According to PBE, rock-salt potassium bromide has a cell volume per atom of 37.6 A^3/atom. In the lab, KBr (Fm-3m) shows a volume of 35.94 Å³/atom (diffraction).

According to B3LYP, inverse spinel magnesium ferrite (Imma, no. 74) (structure optimized with r2SCAN+U) has a theoretical electronic band gap of 2.62 eV.

According to r2SCAN+rVV10, corrected for spin-orbit coupling, URu2Si2 (I4/mmm, no. 139) has a formation energy from the elements of -0.81 eV per atom.

At the revPBE+D3 level, CeCu2Si2 (I4/mmm, no. 139) shows a bulk modulus K of 134 GPa. Experiment gives it a bulk modulus of 120 GPa.

According to PBE, Cu2MnIn (Fm-3m) has a magnetic moment per atom of 0.93 μB/atom. As measured, Cu2MnIn (Fm-3m) has a saturation moment per atom of 1.01 μB (L2_1 (Heusler), per Mn atom, from saturation magnetisation at 0 K, magnetic measurements).

According to SCAN, rock-salt stannous telluride (Fm-3m, no. 225) has an elastic modulus C33 of 126 GPa, an elastic modulus C44 of 18.1 GPa and an elastic modulus C66 of 18.1 GPa. Experiment gives it a C44 of 11.72 GPa (298 K).

According to PBE, manganese tungsten oxide (P2/c, no. 13) (remark: the highest of several in any direction) has an ωLO(Γ) of 795 1/cm.

At the HSE06 level, layered lithium cobalt dioxide (R-3m, no. 166) shows a theoretical electronic band gap of 4.28 eV.